SevenNet-0 (machine-learned potential) gives ordered Hg<sub>0.5</sub>Zn<sub>0.5</sub>S in #166 (remark: without LO-TO splitting) a highest-frequency Γ mode without LO–TO splitting of 262 cm⁻¹. As measured, SnO2 (rutile, P42/mnm) has a highest zone-centre phonon of 779.2 cm⁻¹ (powder, Raman). BLYP gives SnO2 in P42/nmc (remark: without LO-TO splitting) a highest-frequency Γ mode without LO–TO splitting of 643 cm⁻¹. rigid-ion Morse (force field) predicts that Mg2ZnO3 in P-3m1 (-1% biaxial strain in the (0001) plane) (remark: without LO-TO splitting) has a highest-frequency Γ mode without LO–TO splitting of 725 cm⁻¹. PBE predicts that B2 CoAl in #221 (+2% (001) biaxial strain, out-of-plane dimension fixed) (remark: without LO-TO splitting) has a highest-frequency Γ mode without LO–TO splitting of 304 cm⁻¹.